| crystal | symmetry | system | theory | remark | result | observed |
|---|---|---|---|---|---|---|
| hexagonal LiO | P6_3/mmc | -4.5% biaxial strain in the (10-10) plane | QSGW | - | computed band gap 7.73 eV | unstrained LiO (P63/mmc): optical gap = 3.0 eV (powder, 295 K, UV/Vis diffuse reflectance) |
| YZrTiNi9 | R3m | +1% biaxial strain in the (0001) plane | SevenNet-0 (machine-learned potential) | - | strain energy Es 2.134 meV atom⁻¹; average in-plane stress (tensile positive) 2.508 GPa | - |
| Si2C3 | C2/m | - | r2SCAN | - | V/N 10.0 A^3/atom | - |
| CrB-type YGe | Cmcm | - | HSE06 | - | DOS within ~0.2 eV of EF 0.389 states/eV per atom; mean Fermi speed 5.788 10⁵ m/s; G_VRH 60.78 GPa; Young's modulus (Voigt–Reuss–Hill average) 147.0 GPa; Hill-averaged Poisson ratio 0.209; polycrystalline P-wave velocity 5.283 km s⁻¹ | - |
| KCN | R3m | at 10 GPa | PBEsol | - | V/N 14.3 A^3/atom | - |
| TiHg | P4/nmm | - | MS2 | - | net magnetic moment μ 0.24 μ_B/atom | - |
| Ir3Cd7 | Im-3m | - | SevenNet-l3i5 (machine-learned potential) | - | G_VRH 20.58 GPa; Young's modulus (Voigt–Reuss–Hill average) 56.88 GPa; elastic stiffness constant C11 123.2 GPa; elastic stiffness constant C12 59.21 GPa; elastic stiffness constant C44 15.19 GPa; Hill-averaged Poisson ratio 0.382 | - |
| Hf2Ti2BiSb | I4mm | - | r2SCAN | - | E_f -0.39 eV atom⁻¹ | - |
| Cd2Pb | Fm-3m | on the lattice of Mg2Pb | PET-OMat-S (machine-learned potential) | without LO-TO splitting | highest phonon wavenumber at q = 0 (without LO–TO splitting) 92 cm^-1 | - |
| Ni2PdSn4 | R-3m | - | r2SCAN | - | ρ 8.672 g/cm3; mean distance to the closest neighbouring atom 2.622 Å; a-axis lattice constant 4.156 Å; c-axis length 26.83 Å; mean bond length between the Pd site and its 8 nearest neighbours 2.740 Å | - |
| CuMnOF3 | P21 | - | r2SCAN | - | computed band gap on the k-point mesh, which may exceed the true gap (0 if below 0.1 eV) 0.90 eV | - |
| Cs2TlPO4 | Imm2 | - | PBEsol | doubtful | harmonic mean of the directional hole effective masses 2.548 mₑ | - |